## HfTi (Cm, No. 8)
PET-MAD-S 1.6 (machine-learned potential) results
volume: 20 Å3/atom

## MgCd5S6 (P31m, No. 157)
r2SCAN meta-GGA results
directionally averaged hole effective mass (harmonic mean): 0.499 m_0

## MnGaSe2I (P2/m, No. 10), on the lattice of MnGaSe2Br
DFT-LDA results
total magnetic moment per atom: 0.8 μB per atom

## TaV2MoSe6 (R3, No. 146)
DFT (PBE) results
crystal density: 7.094 g/cm^3
mean nearest-neighbour distance: 2.534 Å
unit cell dimension a: 6.242 Å
c-axis lattice parameter: 17.74 Å
average of the 4 shortest interatomic distances from the Se site: 2.562 Å

## LaMn2Ge2 (I4/mmm), -4.5% biaxial strain in the (001) plane, other dimensions held
DFT-LDA results
total magnetic moment per atom: 0.6 μB per atom
lab value: unstrained LaMn2Ge2 (I4/mmm): saturation moment per atom 0.624 μB (single crystal, 10 K, SQUID magnetometry)

## MnPtTe2 (P-3m1, No. 164), -0.75% uniaxial strain along [11-20]
DFT (PBE) results
volume: 22 Å3/atom

## GeSi2O6 (C2, No. 5), -1.5% uniaxial strain along [001]
r2SCAN meta-GGA results
average electron effective mass: 0.53 m_0

## YPaO4 (I4_1/amd, No. 141), +1.5% biaxial strain in the (001) plane
DFT (PBEsol) results
calculated lowest direct bandgap: 2.973 eV